Simulation summary

formula, symmetry, system, functional, result, experimental value
YSeO3F, P21/m, -1.5% uniaxial strain along [100], DFT-r2SCAN, lattice parameter a 4.323 Å; unit-cell parameter b 7.018 Å; unit-cell parameter c 6.588 Å; theoretical density 3.914 g/cm^3; nearest-neighbor distance averaged over all atoms 1.848 Å; shortest center-to-vertex distance in the Y coordination polyhedron 2.156 Å, -
hafnium tin platinum sulfide (HfSn2PtS8), "C2/m, No. 12", under biaxial strain of -3% in the (100) plane, DFT-HSE06, lattice parameter a 12.57 Å; unit-cell parameter b 7.164 Å; unit-cell parameter c 6.911 Å; theoretical density 5.478 g/cm^3; nearest-neighbor distance averaged over all atoms 2.455 Å; shortest center-to-vertex distance in the Sn coordination polyhedron 2.523 Å, -
As2Se3, C2/m, -1.5% uniaxial strain along [010], r²SCAN+D3(BJ), lattice parameter a 13.69 Å; unit-cell parameter b 3.675 Å; unit-cell parameter c 9.563 Å; theoretical density 5.356 g/cm^3; nearest-neighbor distance averaged over all atoms 2.475 Å; shortest center-to-vertex distance in the As coordination polyhedron 2.415 Å, "As2Se3 (C2/m): a = 13.37, b = 3.73, c = 9.31 Å (powder, diffraction, on the paper's own axes); unstrained As2Se3 (amorphous): density 4.55 g/cm³"
PbCd2SeTe2, "Cm, No. 8", -0.75% uniaxial deformation along [010], DFT-r2SCAN, lattice parameter a 15.46 Å; unit-cell parameter b 4.505 Å; unit-cell parameter c 6.671 Å; theoretical density 5.845 g/cm^3; nearest-neighbor distance averaged over all atoms 2.781 Å; shortest center-to-vertex distance in the Te coordination polyhedron 2.837 Å, -
rubidium actinium yttrium telluride (Rb2AcYTe4), "P2/m, No. 10", -, DFT-r2SCAN, lattice parameter a 8.160 Å; unit-cell parameter b 4.701 Å; unit-cell parameter c 8.944 Å; theoretical density 5.064 g/cm^3; nearest-neighbor distance averaged over all atoms 3.307 Å; β (conventional cell) 107.6 °, -
Pt3Pd intermetallic, "I4/mmm, No. 139", -, DFT-r2SCAN, lattice parameter a 3.938 Å; unit-cell parameter c 7.819 Å; theoretical density 18.94 g/cm^3; nearest-neighbor distance averaged over all atoms 2.775 Å; shortest center-to-vertex distance in the Pd coordination polyhedron 2.775 Å; longest center-to-vertex distance in the Pd coordination polyhedron 2.785 Å, -
L12 Pt3In, Pm-3m, -, DFT-r2SCAN, lattice parameter a 4.014 Å; theoretical density 17.97 g/cm^3; nearest-neighbor distance averaged over all atoms 2.838 Å; minimum Pt–neighbor distance d_min 2.838 Å, "a = 3.99 Å (Cu3Au type), density 18.33 g/cm³ (yixunite)"
titanium gold boride (TiAuB), "P-3m1, No. 164", -, DFT-r2SCAN, lattice parameter a 3.035 Å; unit-cell parameter c 9.804 Å; theoretical density 10.85 g/cm^3; nearest-neighbor distance averaged over all atoms 2.285 Å, -